DFT results

LDA gives dicobalt germanide (Pnma, no. 62) (uniaxial [100] strain of -2.25%) a density of states within about 0.4 eV of the Fermi energy of 1.058 states/eV per atom, a degree of spin polarisation around E_F of -40.30 % and a maximum local spin moment of 0.878 μ_B. PET-OMat-S (machine-learned potential) predicts that sodium manganese dioxide (P1̄, no. 2) has a volume per atom of 11 Å3/atom. In experiments on NaMnO2 (C2/m), the volume is 10.70 Å³/atom (diffraction). PBEsol predicts that CaZnO₂ (P3m1, no. 156) ((0001) biaxial strain, ε_∥ = +2%, ε_⊥ = 0) has a strain energy E_s of 8.997 meV/atom and a mean biaxial stress (tension positive) of 6.360 GPa. vdW-DF2 gives LiBiO₂ (P4mm, no. 99) (biaxial ε_∥ = +4.5%, (100) plane) (remark: doubtful: the cell's symmetry or starting geometry may have kept it from a lower structure) a strain energy E_s of -1.510 meV/atom and a mean biaxial stress (tension positive) of -0.028 GPa. PBE predicts that MnZn (Pm-3m) (+2% biaxial strain in the (110) plane, other dimensions held) has a net magnetization of 1.4 μ_B/atom. PET-OMAD-S (machine-learned potential) predicts that Ba₃W₂O₉ (R3̄c, no. 167) (shear strain of +1.5% between the [11̄00] and [0001] directions) has a strain energy E_s of 0.124 meV/atom and a shear stress τ of 0.189 GPa. PBEsol gives HfSi₂N₄ (P2₁/m, no. 11) (lattice fixed to that of GeSi₂N₄) (remark: doubtful) an electron effective mass of 1.11 mₑ. PBE gives Sc₄FeAu₉Si₇ (P6̄, no. 174) a volume per atom of 18 Å3/atom. LDA predicts that KBiZr2O6 (I-42m) (at 4.5 GPa) has a lattice parameter a of 5.585 Å, a c of 8.280 Å, a ρ_calc of 6.771 g/cc, a ⟨d_NN⟩ of 2.154 Å and an avg. NN distance at the Bi site (4 neighbors) of 2.340 Å. SevenNet-0 (machine-learned potential) gives CoPtNi2Si4 (Pm) (+2.4% biaxial strain in the (001) plane, other dimensions held) a strain energy E_s of 15.89 meV/atom and a mean biaxial stress (tension positive) of 7.750 GPa. r²SCAN predicts that ordered Hf₀.₅Zr₀.₅GeO₄ (P2, no. 3) has an avg. NN distance at the Ge site (6 neighbors) of 1.937 Å. non-SCC DFTB (tight binding) gives alpha-cristobalite silicon dioxide (biaxial ε_∥ = +2%, (110) plane) a strain energy E_s of 1.468 meV/atom and a mean biaxial stress (tension positive) of 0.868 GPa.